First-principles data

compound, symmetry, system, method, remark, result, lab value
PH3 on clean hexagonal La2O3(0001), -, "coverage 0.83 per nm², intact", ωB97M-V//r²SCAN+rVV10, not checked against measurements, adsorption energy (negative if bound) -0.40 eV, -
(2×1) Si(100) with one fluorine atom chemisorbed on each atom of the surface dimers, -, "etch step (*Si)2(*SiF)SiF + HF(g) → (*Si)(*SiF)SiF2 + *SiH (HF breaking the Si-Si back bond; biaxially strained by +2%), 1.23 nm² cell", HSE06-D3(BJ)//r²SCAN+rVV10, "its k-points omit Γ, so the gap may be too wide", "calculated gap of the thin slab with its surface states (before the step) 1.84 eV; highest occupied level of the slab (before the step, relative to vacuum) -7.25 eV; lowest unoccupied level of the slab (before the step, relative to vacuum) -5.41 eV; calculated gap of the thin slab with its surface states (at the transition state) 1.75 eV; calculated gap of the thin slab with its surface states (with the products adsorbed) 1.97 eV", -
bare Cu(111) surface, -, "ordered monolayer of the phosphonic acid C12H27O3P (R-PO(OH)2 → RPO3* + H2, R = dodecyl), 4.55 molecules per nm², 1 per cell", rev-vdW-DF2, not checked against measurements, "reaction energy per molecule (from the uncoated surface and the gas, negative if favourable) -1.55 eV; reaction energy per area (from the uncoated surface and the gas, negative if favourable) -7.0 eV/nm²; work function of the uncoated surface 5.08 eV", -
"OH-covered Cu2O(100) (5.6 bridging OH per nm²), a model for native Cu oxide", -, "reaction [C4H9O3P]H* + Ru(EtCp)2 → [C4H9O3P]Ru(EtCp)* + EtCpH (Ru(EtCp)2 = bis(ethylcyclopentadienyl)ruthenium) at a full inhibitor layer of butylphosphonic acid (bound by BuPO3H2 + OH* → PC4H10O3* + H2O; 5.6 per nm²), less one molecule per cell,, 1.43 nm² cell, gas at 10 Pa", transition-state theory on r²SCAN+rVV10, "not checked against measurements; from a constrained structure, not a true saddle; the reference layer relaxed to a lower form; with estimated vibrations", log10 of the prefactor of the reaction from the adsorbed state in s⁻¹ (250 °C) 14.0; log10 of the rate constant of the reaction from the adsorbed state in s⁻¹ (250 °C) -33.8, -
SnOBr⁺(g) dissociating from its rearranged geometry to SnBr(g) and O⁺(g), -, -, ωB97M-V//ωB97X-D3(BJ), not checked against measurements, dissociation energy at 0 K 8.87 eV, -
ScAl7N8, Cm, "Be on Al's site, an ordered alloy, on the 2a site with 4 N neighbours at a mean 1.91 Å", DD-RSH-CAM, the carriers may be the host's own; a charge may not be stable; this method missed its lab check, transition level above valence band (+1/0) 0.73 eV; transition level below conduction band (+1/0) 5.28 eV, -
"p(2×1)-O/Mo(110) (0.5 ML, threefold hollow)", -, "Cl atom (in C3H7Cl2Si; bonded to Si; one of 2 alike) of reacted Si(nPr)Cl3 (split into C3H7Cl2Si (on O) and Cl (on Mo)), coverage 0.89 per nm²", PBEsol ΔSCF on r²SCAN+rVV10 geometries, "its lab check passed, but had no case like this; other products may be lower", "core-level Cl 2p3/2 binding energy (from the Fermi level, calibrated to one measured line) 200.03 eV", -
gaseous Ga(EtCp)Me, -, name: (ethylcyclopentadienyl)(methyl)gallium, r²SCAN-D4//ωB97X-D3(BJ), not checked against measurements, vertical ionization energy 6.75 eV; adiabatic ionization energy 5.31 eV; vertical electron affinity 0.68 eV; adiabatic electron affinity (the anion is rearranged) 1.52 eV; anion vertical detachment energy (the anion is rearranged) 2.19 eV, -
reaction Ni(dmap)* + H* → Ni* + Hdmap* on Al/Ni-terminated NiAl(110), -, "Hdmap: 1-dimethylamino-2-propanol, dmap: 1-dimethylamino-2-propoxide", RPBE//rev-vdW-DF2, this method puts whole depositions too far uphill, reaction energy (each species adsorbed separately) 0.89 eV, -
α-Al2O3, R-3c, "C on O's site next to N on O's site, charge -1, C1 symmetry, local vibrational mode: the only one", r²SCAN, "its lab check passed, but had no case like this", isotope shift of the harmonic wavenumber (¹³C in place of ¹²C at the defect's C) -28.8 cm-1; isotope shift of the harmonic wavenumber (¹⁵N in place of ¹⁴N at the defect's N) -0.6 cm-1, -
"InGaZnO4 (amorphous, low density, 5.53 g/cm³)", -, "Zn atom (bonded to 5 O; 3.20 Å from the defect) at interstitial H (charge -1; as a hydroxyl; nearest metals In at 2.5 Å, In at 2.7 Å, Ga at 2.9 Å, In at 3.0 Å and Ga at 3.0 Å)", r²SCAN, "such values missed their lab check; a learned potential made the glass; it may ionize in a larger cell; metals trap two of the electrons, and in HSE06 such forms are almost never as stable as charge +1", quadrupole coupling C_Q of ⁶⁷Zn 16.1 MHz; field-gradient asymmetry η 0.58, -
amorphous In-Zn oxide (In:Zn = 5:1), -, "In atom (neighbours O at 2.08, 2.13, 2.15, 2.18 and 2.21 Å; H at 1.89 Å; nearest metal Zn at 3.13 Å; 1.89 Å from the defect) at an O vacancy holding one H (charge +1; as H on metal; the missing O was bonded to 4 In; nearest metals In at 2.2 Å, In at 2.3 Å, In at 2.5 Å, In at 2.7 Å and Zn at 2.9 Å)", LAK on r²SCAN geometries, "such values missed their lab check, which had only other elements; a learned potential made the glass", quadrupole coupling C_Q of ¹¹⁵In 143 MHz; field-gradient asymmetry η 0.66, -
"Mg and Zr co-doped wurtzite AlN (8.33% and 8.33% of cation sites, respectively)", -, "(0001) film at +2% biaxial strain, one quasi-random Al40Mg4Zr4N48 cell", GGA-PBEsol, not checked against measurements, static permittivity perpendicular to c (at fixed strain) 9.48; static permittivity along c (at fixed strain) 12.93, -
gas-phase reaction Co(MeCp)(CO)2 + H2 → CoH(CO)2 + MeCpH, -, -, transition-state theory on CCSD(T)//PBE0-D3(BJ), not checked against measurements; the saddle lies below the separated products; a ground state's spin is unsure; a large T1 diagnostic; the products need a change of spin; oxidative addition wasn't searched, log10 of the rate per molecule in s⁻¹ under 100 Pa of the co-reactant (200 °C) -19.9; log10 of the rate per molecule in s⁻¹ under 100 Pa of the co-reactant (300 °C) -14.4; log10 of the rate per molecule in s⁻¹ under 100 Pa of the co-reactant (400 °C) -11.1, -
glassy Ga2O3, -, "reaction Ga-O + H2O → Ga-OH + H-O of one molecule with one Ga-O bond, at one 1.84 Å bond picked as typical, with the attacked Ga bonded to 4 O, and the leaving O to 3 Ga at angles of 114° and 114° to the bond", r²SCAN+rVV10, not checked against measurements; a learned potential made the glass; other bonds change too; the search is unsure in glasses with a metal, energy of the molecule beside the bond before it reacts (relative to the free gas and the empty glass) 0.35 eV, -
S-site-doped 2H-MoS2 (P63/mmc) with an atomic ratio P/(S + P) of 1% (3.7×10²⁰ cm⁻³), -, "bulk layered crystal, periodic array of neutral dopants, at the undoped r2SCAN+rVV10 lattice, no spin-orbit coupling", LAK on r²SCAN+rVV10 geometries, not checked against measurements, Fermi level below the valence band edge (undoped host with as many holes in rigid bands) 0.243 eV; density of states at the Fermi level (undoped host with as many holes in rigid bands) 2.3e+21 per eV per cm³, -
HCHO on the Si-terminated (111) surface of NiSi2, -, -, detailed balance with unit sticking on RPBE//rev-vdW-DF2, the same calculation in rev-vdW-DF2 missed its lab check on binding energies, log10 of the desorption rate constant in s⁻¹ (200 °C) 8.6; log10 of the desorption rate constant in s⁻¹ (300 °C) 10.0; log10 of the desorption rate constant in s⁻¹ (400 °C) 11.0, -
free-standing (001) slab of polar orthorhombic (Pca21) HfO2 with 6 cation layers, -, "polar axis c, with 1 × (O replaced by N on the positive face and O replaced by F on the negative face) per 26 Å² cell", HSE06 on r²SCAN+rVV10 geometries, not checked against measurements; the k-mesh can miss a band edge, ionisation energy (polarization's positive face) 7.63 eV; ionisation energy (polarization's negative face) 7.92 eV; electron affinity (polarization's positive face) 2.89 eV; electron affinity (polarization's negative face) 3.18 eV; calculated band gap (counting any surface states) 4.74 eV, -
clean GaAs (110), -, "reaction Sb (adatom) + As (top layer) → Sb (top layer) + As (adatom) (incorporation of an adatom), 1.35 nm² cell", r²SCAN+rVV10, not checked against measurements, incorporation energy (negative if favourable) 0.37 eV, -
gaseous InMe(NH3), -, name: ammine(methyl)indium, ωB97M-V//ωB97X-D3(BJ), -, C 2p share of the orbital emptied by vertical ionization 32 %; In 5s share of the orbital emptied by vertical ionization 32 %; In 5p share of the orbital emptied by vertical ionization 25 %; share of the orbital emptied by vertical ionization that lies outside the free atoms' occupied shells 5 %; root-mean-square radius of the orbital emptied by vertical ionization 2.0 Å, -
amorphous organosilicate dielectric (SiCOH) averaging 0.67 methyl groups per silicon atom (simulated as Si27C18O45H54), -, "reaction Si-O + HF → Si-F + H-O of one molecule with one Si-O bond, at one 1.64 Å bond picked for a low transition state, with the attacked Si bonded to 3 O and 1 C, and the leaving O to 2 Si at an angle of 127° to the bond", transition-state theory on r²SCAN+rVV10, not checked against measurements; the glass is a bond-switching model; no tunnelling or back reaction, "log10 of the prefactor in s⁻¹ (including the zero-point term, 900 °C) 12.3", -
ZrF4 in the amorphous phase, -, "top Zr atom (originally bonded to 6 F) carrying 2 acac (the surface has 2 F fewer), 1.39 nm² cell", r²SCAN+rVV10, a state may be metastable; crowded by its periodic images; one site of one small amorphous model, Bader charge of the Zr atom 2.86 e; total Bader charge of the ligands -1.10 e; outward displacement of the Zr atom -0.05 Å; length of the Zr atom's shortest bond to the surface 2.10 Å; number of the Zr atom's remaining bonds to the surface 5, -
orthorhombic ScRuSi, -, axes b < a < c, r²SCAN, -, lattice constant a 6.649 Å; lattice constant b 4.157 Å; lattice constant c 6.924 Å, "a = 6.622, b = 4.1, c = 7.044 Å (orthorhombic Co2P-type (TiNiSi-type), 300 K, powder XRD, on the paper's own axes)"
tetragonal SrTiO3, I4/mcm, "vacancy of Ti, charge -1, spin 1/2, about C1 symmetry, nucleus: Sr with 12 O at 2.50 to 2.94 Å, 2.5 Å from the atom with the most spin", HSE, this charge is never the stable one; the state is in doubt; some of the distortion may be the host's own; the isotropic part lacks core polarization, principal ⁸⁷Sr hyperfine value (smallest in size) 0.23 MHz; principal ⁸⁷Sr hyperfine value (middle in size) 1.35 MHz; principal ⁸⁷Sr hyperfine value (largest in size) 1.47 MHz, -